Simulation summary

| crystal | symmetry | system | method | remark | computed minimum direct energy gap [eV] | measured |
|---|---|---|---|---|---|---|
| defect chalcopyrite cadmium thiogallate | I-4, #82 | - | DFT-PBE | - | 2.380 | smallest direct gap 3.25 eV (thiogallate, 300 K, forbidden transition, optical) |
| cubic LaAlO3 | Pm-3m | -0.75% biaxial strain in the (001) plane | HSE06@PBE | - | 5.240 | unstrained LaAlO3 (perovskite, R-3c): band gap 5.6 eV |
| Sn3S5Se | P3m1 | - | DFT-PBE | - | 1.187 | - |
| Cd3ZnSe4 | P3m1 | - | hybrid DFT (HSE06) | - | 1.688 | - |
| SSeW | Cm, #8 | +1.6% (100) biaxial strain | GLLB-SC | - | 1.394 | SSeW (alloy, P63/mmc): optical gap 1.77 eV (1 layer, micro-photoluminescence peak) |
| LiCuCl2 | Pmn21 | - | HSEsol | - | 3.377 | - |
| tetragonal PTO | P4mm, #99 | - | GW (G0W0 from PBE) | - | 4.398 | - |
| AlNbO6Pb2 | P4/mmm, #123 | +2% strain applied along the [110] axis | DFT-PBE | - | 0.909 | - |
| RbTlBi2O4 | C2 | +2% uniaxial strain along [100], other dimensions held | HSE06@PBE | - | 3.247 | - |
| ZrSi2N4 | Pm | - | PBE0@PBE | - | 4.295 | - |
| CdF4Pb | P4/mmm, #123 | +1.5% strain applied along the [110] axis | HSE06@PBE | - | 5.048 | - |
| S3SeW2 | P3m1, #156 | -0.5% (0001) biaxial strain | LDA (VWN) | - | 1.508 | - |
| TaNbO5 | Pm | +1.5% uniaxial strain along [001] | HSE06@PBE | - | 4.383 | - |
| Ge6Si5Sn | Pmm2, #25 | - | DFT-PBEsol | doubtful: the gap is so narrow that the bands may be crossed or inverted | 0.180 | - |
| LuO3Sc | P3m1, #156 | - | GW (G0W0 from PBE) | doubtful | 4.553 | - |
| FeRuS4 | P2/m, #10 | biaxially strained by +1.5% in the (010) plane, cell otherwise fixed | hybrid DFT (HSE06) | - | 2.216 | - |